Simulation summary

crystal & space group & system & theory & remark & magnetic moment per atom [μB per atom] & observed \\
\hline
monoclinic nickel tungsten oxide & P2/c & uniaxially strained by +3% along [100] & r2SCAN+rVV10 & not the ground state & 0.33 & - \\
monoclinic H$_4$FeMnO$_4$ & P2/m & - & rVV10 & not the ground state & 0.90 & - \\
monoclinic Pd$_2$Pt$_3$Co$_5$ & P2/m & FM state & rSCAN & - & 1.20 & - \\
L12 Pd$_3$Mn & - & - & DFT-PBE & - & 1.13 & - \\
cubic FeCo & Pm$\bar{3}$m & uniaxially strained by +2% along [111] & DFT-PBEsol & - & 2.22 & unstrained FeCo (CuZn type, Pm-3m): saturation moment per atom 2.35 μB (0 K, ordered state) \\
MnP-type manganese monoarsenide & Pnma & - & DFT-PBE & not the ground state & 0.00 & MnAs (NiAs type, P63/mmc): saturation moment per atom 1.7 μB \\
rhombohedral Al$_2$Cu$_2$Co & R3m & - & DFT-PBEsol & - & 0.18 & - \\
tetragonal MnRbTe$_2$ & I$\bar{4}$m2 & (001) in-plane biaxial strain of +1.5% & DFT-PBE & - & 1.00 & - \\
monoclinic NiAg$_2$P$_2$O$_7$ & C2/c & - & PBE+U & - & 0.17 & - \\
orthorhombic dicobalt germanide & Pnma & - & DFT-PBE & - & 0.30 & - \\
Fe2Co3Ni3 & P4mm & - & DFT (LDA) & - & 1.44 & - \\
AgCuMn$_2$As$_2$ & #25 & - & DFT (LDA) & - & 0.00 & - \\
cubic TiPtSi & F$\bar{4}$3m & - & revPBE & - & 0.03 & - \\
chromic iodide & - & two-dimensional structure & WC & - & 0.75 & - \\
tetragonal Ni$_3$Pd$_3$FeMn & P$\bar{4}$m2 & (100) in-plane biaxial strain of -0.8% & DFT-PBEsol & - & 1.21 & - \\
orthorhombic NiFeB & Ima2 & uniaxially strained by +1.2% along [010] & DFT-PBEsol & - & 0.69 & - \\
Heusler AlFe$_2$Mn & - & - & DFT-PBE & not the ground state & 0.50 & saturation moment per atom 0.3425 μB (2 K, spontaneous magnetization) \\
hexagonal manganese diboride & P6/mmm & +3% biaxial strain in (0001), no Poisson relaxation & AM05 & - & 0.00 & unstrained MnB2 (AlB2 type, P6/mmm): saturation moment per atom 0.0833 μB (bulk magnetic measurements) \\
tetragonal CuSn$_2$ZnO$_4$ & P4mm & - & DFT-PBE & - & 0.03 & - \\
Mn2ZrTiO6 & R3 & +1.5% uniaxial strain along [1-100], other dimensions held & DFT-PBEsol & - & 0.00 & - \\
Fe3Co2Ni & Cmmm & - & DFT-PBE & - & 2.10 & - \\
nickel & - & uniaxially strained by -1.5% along [110] & DFT-PBE & - & 0.67 & unstrained Ni (fcc, Fm-3m): saturation moment per atom 0.6 μB \\
CuCoNiF6 & P42nm & - & PBE+U & - & 0.00 & - \\
cubic PtMnSb & P$\bar{4}$3m & - & SCAN & - & 1.44 & PtMnSb (C1_b half-Heusler, F-43m): saturation moment per atom 1.33 μB \\